Calculated properties

| crystal | space group | system | method | remark | result | expt. |
|---|---|---|---|---|---|---|
| LaOBr | P4/nmm | - | DFT-HSE06 | doubtful: it relaxed to a cell whose proportions differ from the given one's by over 8% | computed minimum direct band gap 5.518 eV | optical gap = 5.35 eV (powder, diffuse reflectance edge) |
| Mg4PdBi | C2/c | (001) surface plane, film thickness 5.3 Å | DFT-HSE06 | - | DOS near E_F (about ±0.2 eV) 0.299 states/eV per atom | - |
| Hf2TaS3Se3 | R3 | freestanding sheet, 2 layers thick | r2SCAN+D3(BJ) | - | computed E_g 0.0 eV | - |
| Ge5Si | P2_1/m | (010) surface plane, H-terminated 6.0 Å slab | SCAN | - | electron affinity (EA) 3.2 eV | - |
| CdZnSiGeAs4 | I-4 | Bi substituting for Ge, 1 in 5 | DFT-HSE06 | - | computed largest gap near E_F 0.812 eV; computed gap between the highest occupied and lowest unoccupied levels 0.000 eV | - |
| HfZr2S4Se2 | P-3m1 | neutral S-on-Se antisite, 36-atom supercell, elemental reference states | PET-OMAD-S (machine-learned potential) | doubtful: it includes the strain energy of another functional's geometry | ΔE_f -0.3 eV | - |
| YGa6 | P4/nbm | (101) surface plane, film thickness 11.6 Å | DFT-PBEsol | - | mean distance to the closest neighbouring atom 2.547 Å; z_max − z_min of the slab's atomic positions 11.20 Å; smallest interatomic separation 2.434 Å | - |
| Ni2CuIn2 | - | thin film exposing the (11-20) face, ~8 Å thick, indexed on the ordered crystal's axes | DFT-r2SCAN | - | electron work function 4.5 eV | - |
| SrCaTe4 | P4/nbm | - | vdW-DF2 | - | elastic stiffness coefficient c13 13.61 GPa; elastic stiffness coefficient c33 51.90 GPa; elastic stiffness coefficient c44 14.77 GPa; Hill-averaged Poisson ratio 0.280 | - |
| MgAl2O4 | Cmcm | Hg dopant on an Al site, site fraction 1/12 | DD-PBE0 | - | computed largest gap near E_F 4.085 eV; computed gap between the highest occupied and lowest unoccupied levels 2.515 eV; total spin moment m_s of the cell 1 μB; largest on-site spin moment 0.271 μB | - |
| CaPd2GeSi | P4/nmm | - | DFT-r2SCAN | - | DOS near E_F (about ±0.4 eV) 0.445 states/eV per atom | - |
| rock-salt YN | Fm-3m | Se substituting for N, 1 in 27 | r2SCAN+D3(BJ) | - | substitutional energy 1.4 eV | - |